Simulation summary

HSE06+D3(BJ) predicts that rhombohedral COTe (space group R3m) has a volume of 26.5 Å³ per atom.
hybrid DFT (HSE06) predicts that tetragonal BaLuTe2Cl (space group P4/mmm) has a calculated smallest direct gap of 2.063 eV, a shear modulus (Hill average) of 22.41 GPa, a Young's modulus (Hill average) of 57.13 GPa, an elastic constant C11 of 88.30 GPa, an elastic constant C12 of 24.37 GPa and an elastic constant C13 of 13.29 GPa.
DFT (PBEsol) gives monoclinic ordered Sn1.5SiGe0.5N4 (space group Cm) (at 10 gigapascals) a hole mass (harmonic mean over directions) of 0.699 m_e.
DFT (LDA) predicts that trigonal CsPdO6I (space group P312) has a calculated band gap of 1.59 eV.
DFT (PBEsol) predicts that monoclinic CoNi5 (space group P2/m) ((100)-plane biaxial strain: +0.5%) has a magnetic moment of 0.79 μB per atom.
r2SCAN+rVV10 predicts that rhombohedral HfSn2S3Se3 (space group R3) has a formation energy of -0.85 eV per atom.
DFT (LDA) gives monoclinic HfPt2Se6 (space group C2/m) a formation energy of -0.65 eV per atom.
r2SCAN+rVV10 predicts that triclinic C10H22MnN4O16P4 (space group P-1) (remark: doubtful) has an electron effective mass of 7.46 electron masses.
PBEsol+DMFT gives rhombohedral MnCo (space group R-3m) (remark: not the ground state) a largest lasting moment of a d shell in the paramagnet of 0.854 μB, a largest instantaneous moment of a d shell of 2.220 μB and a mass enhancement of the quasiparticles of 1.876.
DFT (LDA) predicts that GaS (space group I4/mmm) has a volume of 17.2 Å³ per atom. When GaS (P63/mmc) is measured, the volume is 21.57 Å³/atom (diffraction).
mTASK gives C3H5As3O8 (space group Cmc21) a hole mass (harmonic mean over directions) of 2.346 m_e.
DFT (PBEsol) predicts that rhombohedral ScTi2AlO6 (space group R3) has a volume of 10.2 Å³ per atom.
DFT (r2SCAN) gives cubic CoAgAl2 (space group Fm-3m) (at 10 gigapascals) a lattice constant a of 5.895 Å, a density of 7.158 g/cm³, a mean distance to the nearest neighbour of 2.553 Å, a shortest distance from Al to its first shell of neighbours of 2.553 Å, a longest distance from Al to its first shell of neighbours of 2.553 Å and a change in volume of -5.680 %.
DFT (r2SCAN) predicts that monoclinic FeCoNi2B4 (space group Pm) has a shortest distance from Co to its first shell of neighbours of 2.101 Å and a longest distance from Co to its first shell of neighbours of 2.122 Å.
hybrid DFT (HSE06) gives monoclinic TaW2Ti4Cu2 (space group C2/m) (remark: doubtful: it includes the strain energy of another functional's geometry) a formation energy of 0.14 eV per atom.
hybrid DFT (HSE06) predicts that tetragonal Sc2OsCu (space group P4/mmm) (remark: without LO-TO splitting) has a highest zone-center phonon of 318 cm⁻¹.
PET-MAD-S 1.6 (machine-learned potential) gives tetragonal Mo2Al3 (space group I4/mmm) ((001)-plane biaxial strain: -2.4%) a volume of 14.9 Å³ per atom.
PBEsol+U+D3(BJ) gives Ag2GeO3 (space group Cc) a calculated smallest direct gap of 0.614 eV.
r2SCAN+rVV10 gives orthorhombic YInRu2O7 (space group Imma) (remark: not the ground state) a magnetic moment of 0.36 μB per atom.
DFT (PBEsol) predicts that monoclinic Mn5Fe (space group Cm) (ε_biax = +1.6% in the (100) plane, all other strains zero) has a density of states within about 0.2 eV of the Fermi level of 1.261 states/eV per atom, an energy relative to the unstrained cell of 11.58 meV/atom and a mean in-plane stress, positive in tension of 10.74 GPa.
PET-OMat-S (machine-learned potential) gives NaLiZrF6 (space group P312) an elastic constant C44 of 28.93 GPa, a Poisson's ratio (Hill average) of 0.281, a longitudinal speed of sound in a polycrystal of 4.973 km/s, a transverse speed of sound in a polycrystal of 2.747 km/s and an elastic Debye temperature of 387.5 K.
DFT (PBEsol) gives tetragonal MoCo2Pt (space group I4/mmm) a magnetic moment of 0.24 μB per atom.
MACE-MPA-0 (machine-learned potential) predicts that CuAgAs2N4 (space group I-4) has an elastic constant C44 of 34.70 GPa, a Poisson's ratio (Hill average) of 0.369, a longitudinal speed of sound in a polycrystal of 4.918 km/s, a transverse speed of sound in a polycrystal of 2.241 km/s and an elastic Debye temperature of 324.6 K.
DFT (r2SCAN) predicts that orthorhombic Co3Cu (space group Pmmn) has a density of states within about 0.2 eV of the Fermi level of 0.650 states/eV per atom, a spin polarisation near the Fermi level of -57.77 % and a largest spin moment on one atom of 1.878 μB.
MACE-MPA-0 (machine-learned potential) gives Al3AuO6 (space group P-1) a shear modulus (Hill average) of 74.35 GPa, a Young's modulus (Hill average) of 194.1 GPa, a Poisson's ratio (Hill average) of 0.305, a longitudinal speed of sound in a polycrystal of 6.680 km/s, a transverse speed of sound in a polycrystal of 3.538 km/s and an elastic Debye temperature of 538.5 K.
r2SCAN-L gives tetragonal PtTi4Al5 (space group P4/m) (under uniaxial strain of +2.4% in the [001] direction) a density of states within about 0.2 eV of the Fermi level of 0.586 states/eV per atom, an energy relative to the unstrained cell of 1.850 meV/atom and a uniaxial stress, positive in tension of 1.403 GPa.
hybrid DFT (HSE06) gives orthorhombic Cd2N (space group Pbcn) a formation energy of 0.67 eV per atom.
DFT (LDA) gives orthorhombic MnSe (manganese selenide) (space group Cmcm) (at the lattice parameters of TiSe) a calculated band gap of 0.00 eV. In the lab, unstrained MnSe (NaCl type, Fm-3m) shows a band gap of 2.5 eV.
LAK predicts that trigonal AgAu2PdIn2 (space group P3m1) has a calculated band gap of 0.00 eV.
HSE06+D3(BJ) predicts that triclinic PtS2Cl6 (space group P-1) has a calculated smallest direct gap of 3.122 eV.
WC gives tetragonal TaPdNi2 (space group P4/mmm) (at the lattice parameters of TaFeNi2) a magnetic moment of 0.00 μB per atom.
hybrid DFT (HSE06) predicts that trigonal ordered Pb2HgSe2.5Te0.5 (space group P-3m1) has a lowest optical phonon at the zone centre (negative if imaginary) of -43.47 cm⁻¹.